With HSE06+D3, we obtain for GaS (R-3m) a volume of 22 Å3/atom. Experiment gives GaS (P63/mmc) a volume of 21.57 Å³/atom (diffraction).
Calculations on Zr3AlN (Cmcm) (+3% uniaxial strain along [001]) with MACE-MPA-0 (machine-learned potential) yield a volume of 18 Å3/atom.
Calculations on CsRb3P2F10 (Pmm2) with PET-MAD-S 1.6 (machine-learned potential) yield a volume of 19 Å3/atom.
Calculations on Al6NP4As (P3m1) (at 4 GPa) with CHGNet 0.3.0 (machine-learned potential) yield a volume of 18 Å3/atom.
With r2SCAN, we obtain for NbPt2Se4STe (Cm) a volume of 23 Å3/atom.
With r2SCAN+rVV10, we obtain for FeRu3 (I4/mmm) (remark: not the ground state) a volume of 13 Å3/atom.
Calculations on CuSnZn2O4 (Imm2) (at 2 GPa) with LDA yield a volume of 13 Å3/atom.
Calculations on ZrNbO4 (I-4m2) with SevenNet-l3i5 (machine-learned potential) yield a volume of 14 Å3/atom.
Calculations on C16H10ZnN4S4 (C2) (+2% biaxial strain in the (010) plane) with rVV10 yield a volume of 12 Å3/atom.
With OFR2, we obtain for CrRh (Pmma) a volume of 12 Å3/atom.
With r2SCAN, we obtain for Cr3Ge (Fm-3m) (remark: doubtful) a volume of 13 Å3/atom.
With r2SCAN, we obtain for CaAl2P2 (R-3m) a volume of 21 Å3/atom.
Calculations on TaMo7 (P4/mmm) with PBEsol yield a volume of 16 Å3/atom.
Calculations on C5H4O3 (P21/c) (at 8 GPa) with HSE06+D3 yield a volume of 8 Å3/atom. Experimentally, C5H4O3 (P21/c) at ambient pressure has a volume of 10.32 Å³/atom (293 K, diffraction).
Calculations on Pd2PtZn2O8 (C2/m) with r2SCAN yield a volume of 11 Å3/atom.
Calculations on Cr4Zn2CN (P-3m1) with PBEsol yield a volume of 11 Å3/atom.
Calculations on CuAu6In2 (C2/m) with PBEsol yield a volume of 17 Å3/atom.
With TM, we obtain for Cr3Si-type V3Pt a volume of 14 Å3/atom. In the lab, V3Pt (Pm-3n) shows a volume of 13.89 Å³/atom (diffraction).
With r2SCAN+rVV10, we obtain for massicot (PbO) (at 3 GPa) a volume of 18 Å3/atom. When PbO (Pbcm) at ambient pressure is measured, the volume is 19.22 Å³/atom (diffraction).
Calculations on Ga3NSb2 (P3m1) with PBEsol yield a volume of 23 Å3/atom.
Calculations on CaPdCuGa2 (I-4m2) (at 10 GPa) with PBEsol yield a volume of 16 Å3/atom.
With PBEsol, we obtain for PdCu2Al3 (P4/mmm) (+1.6% biaxial strain in the (001) plane) a volume of 13 Å3/atom.
Calculations on BeZnSeTe (Pmm2) with MACE-MPA-0 (machine-learned potential) yield a volume of 23 Å3/atom.
With MACE-MPA-0+D3(BJ) (machine-learned potential), we obtain for perovskite YGaO3 (Pnma) a volume of 11 Å3/atom.
With PBEsol, we obtain for Sr2Zr3O8 (C2/m) (at 8 GPa) a volume of 14 Å3/atom.
With r2SCAN, we obtain for MgZr3C (Pm-3m) a volume of 19 Å3/atom.
Calculations on MoGaO4 (Cmmm) with BEEF-vdW yield a volume of 11 Å3/atom.
With PET-OMAD-S (machine-learned potential), we obtain for HfScCu2Si2 (P2_1/m) (+2.4% biaxial strain in the (100) plane) a volume of 15 Å3/atom.
With HSE06, we obtain for CaZrSiGeO7 (P1) (-2.4% biaxial strain in the (001) plane) a volume of 13 Å3/atom.
Calculations on TiMoMn4 (F-43m) with MACE-MPA-0 (machine-learned potential) yield a volume of 13 Å3/atom.
Calculations on SnS2 (R-3m) (at 3 GPa) with rev-vdW-DF2 yield a volume of 21 Å3/atom.
Calculations on La3SnN2 (I4/mmm) (at 3 GPa) with BEEF-vdW yield a volume of 24 Å3/atom.